First-principles data

Task: estimate the hybrid DFT (HSE06) result for Pb2SiS6 in Ibam.
Answer: theoretical smallest direct band-gap energy E_g,dir 1.82 eV and theoretical band gap with SOC 1.69 eV

Task: estimate the DFT (r2SCAN) result for the (11-20) surface of CeRu3B2 in P6/mmm.
Answer: workfunction 3.99 eV

Task: estimate the r²SCAN+rVV10 result for a neutral vacant Sb site in LaSb3Se6 in P2_1/m (antimony chemical potential at its upper limit).
Answer: E_f 2.02 eV

Q: What does the study of doping limits (r²SCAN, against HSE06's band edges) give for BaThV2O8 in I-4m2?
A: The p-type pinning level E_pin − E_VBM is 3.29 eV.

Q: What does derived from HSE06, and from the study of doping limits (r²SCAN, against HSE06's band edges) give for CuGaTeS in Cc?
A: The energy difference between the n-type and p-type doping limits is 1.21 eV.

Q: What does DFT (r2SCAN) give for Cu2ZnSiSe2S2 in P1?
A: The density is 4.72 g/cm^3, the signed distance to the hull of all other phases (positive above) is 5 meV/atom and the cohesive energy is 3.69 eV per atom.

Q: What does DFT (r2SCAN) give for Zr2GeTe in P6_3/mmc?
A: The average surface energy of the equilibrium crystal shape is 1.204 J/m^2, the proportion of the equilibrium particle surface occupied by the dominant facet type is 38 %, the flatness of the Wulff construction is 1, the elongation ratio of the Wulff shape is 1.06, the Wulff shape sphericity Ψ is 0.94 and the formation energy E_f of 5 nm NPs is -0.796 eV per atom.

Task: estimate the DFT (r2SCAN) result for the KNaBi2Ti4O12(001) surface in Amm2.
Answer: surface energy σ 0.69 J/m^2

Task: estimate the r²SCAN+U result for Li2Zn2Mo3O12 in P-1.
Answer: net spin moment 0.00 μB/atom

Q: What does r²SCANh give for Sr23ScSn4O32 in Cmmm?
A: The net spin moment is 0.00 μB/atom.

Q: What does r²SCAN+rVV10 give for the (11-20) surface of Bi3SbTe6 in R3m?
A: The surface energy σ is 0.56 J/m^2.

Task: estimate the hybrid DFT (HSE06) result for spinel cadmium aluminum selenide.
Answer: theoretical smallest direct band-gap energy E_g,dir 2.44 eV and theoretical band gap with SOC 2.30 eV
When CdAl2Se4 (I-4) is measured, the band gap is 3.08 eV (13 K, optical energy gap) and the optical gap is 2.95 eV (assuming a direct transition, at room temperature, by optical transmittance and reflectance, on a single crystal).

Q: What does DFT (r2SCAN) give for the (103) surface of Ti6CN2 in P42/mnm?
A: The workfunction is 2.93 eV.

Task: estimate the DFT (r2SCAN) result for the Th2Al2C3(210) surface in Pnnm.
Answer: surface energy σ 1.49 J/m^2

Q: What does DFT (r2SCAN) give for Cu at an interstitial site in MAX-phase Zr2GaC?
A: The E_b of one added Cu atom is 0.60 eV, the effective volume of one added copper atom is 5.1 Å3 and the change in the cell's net magnetic moment due to a single copper interstitial is 0.00 μ_B.

Q: What does r²SCAN+rVV10 give for SrHfAs2 in R-3m?
A: The bulk modulus is 77 GPa.

Task: estimate the r²SCAN+rVV10 result for CaZrV2O8 in I-4m2.
Answer: net spin moment 0.00 μB/atom

Task: estimate the r²SCAN+rVV10 result for Ag8PtIn7Te8Se8 in P1.
Answer: cell volume per atom 29.6 Å³/atom

Task: estimate the hybrid DFT (HSE06) result for BaCdCl4 in I4_1/a.
Answer: theoretical smallest direct band-gap energy E_g,dir 5.51 eV

Q: What does DFT (LDA) give for UZrC2 in R-3m?
A: The cell volume per atom is 13.5 Å³/atom.

Q: What does hybrid DFT (HSE06) give for Sc3TaO7 in Cmcm?
A: The theoretical smallest direct band-gap energy E_g,dir is 5.14 eV, the theoretical band gap with SOC is 5.06 eV, the density is 5.66 g/cm^3 and the signed distance to the hull of all other phases (positive above) is 161 meV/atom.

Q: What does DFT (r2SCAN) give for Ti2Mo3Si3 in I4/m?
A: The formation energy is -0.63 eV per atom.

Task: estimate the r²SCAN, from the Fermi surface result for Sc3Ni2 in P-1.
Answer: ⟨ω_p⟩ 1.77 eV

Task: estimate the r²SCAN+U result for Cu2CoTeO6 in I2_12_12_1.
Answer: density 6.19 g/cm^3 and signed distance to the hull of all other phases (positive above) 4 meV/atom